Computed values

Within PET-OMat-S (machine-learned potential), Mg2TiNb2In (Amm2) (1 + 1 superlattice) is found to have a highest Γ-point phonon frequency of the simulation cell of 292.4 cm⁻¹.
TaWRu4In2 (R-3m) (2 + 2 superlattice) was studied in PBEsol, where its density of electronic states g(E) within roughly 0.4 eV on either side of the Fermi level equals 0.797 states/eV per atom.
CaIrO3-type magnesium metagermanate was studied in SevenNet-0 (machine-learned potential), where its volume per atom equals 9 Å3/atom. As measured, MgGeO3 (C2/c) has a volume of 10.88 Å³/atom (293 K, diffraction).
ordered Ta1.5Nb1.5Zn (R-3) (2 + 2 superlattice) was studied in SevenNet-0 (machine-learned potential), where its isotropic shear modulus μ (Hill approximation) equals 35.93 GPa, its VRH Young's modulus equals 100.7 GPa, its Voigt-Reuss-Hill Poisson ratio ν_VRH equals 0.401, its longitudinal sound velocity v_l (polycrystalline) equals 4.352 km/s, its transverse elastic wave velocity in the polycrystal equals 1.770 km/s and its elastic Debye temperature θ_D equals 231.0 K.
ordered CaPbAs0.5P0.5 (P4mm) was studied in PET-OMAD-S (machine-learned potential), where its isotropic shear modulus μ (Hill approximation) equals 19.52 GPa, its VRH Young's modulus equals 50.35 GPa, its elastic tensor component C11 equals 68.82 GPa, its elastic tensor component C12 equals 42.18 GPa, its elastic tensor component C13 equals 22.78 GPa and its elastic tensor component C33 equals 54.89 GPa.
La2Y2GePTe2 (Cmm2) (2 + 2 superlattice) was studied in HSE06, where its calculated band-gap energy equals 0.0 eV.
Within r2SCAN, CoInSn (P4/nbm) (2 + 2 superlattice) is found to have a heat of formation of 0.1 eV per atom.
Within PBEsol, Sc2Ni8ZnAu (P-4m2) (1 + 1 superlattice) is found to have a density of electronic states g(E) within roughly 0.4 eV on either side of the Fermi level of 0.897 states/eV per atom.
CoIr2Si2 (P-3m1) was studied in r2SCAN+rVV10, where its volume per atom equals 13 Å3/atom.
Within r2SCAN, TaVPd (P4mm) (1 + 1 superlattice) is found to have a heat of formation of -0.2 eV per atom.
Within r2SCAN, Au3InBiSb (Cmme) (2 + 2 superlattice) is found to have a mean separation ⟨d⟩ between bismuth and its 6 closest neighbors of 2.919 Å.
Within PET-OMAD-S (machine-learned potential), ordered CuAl0.5In0.5Br4 (C2) (1 + 1 superlattice) is found to have an isotropic shear modulus μ (Hill approximation) of 5.64 GPa, a VRH Young's modulus of 13.48 GPa, a Voigt-Reuss-Hill Poisson ratio ν_VRH of 0.195, a longitudinal sound velocity v_l (polycrystalline) of 1.880 km/s, a transverse elastic wave velocity in the polycrystal of 1.157 km/s and an elastic Debye temperature θ_D of 122.6 K.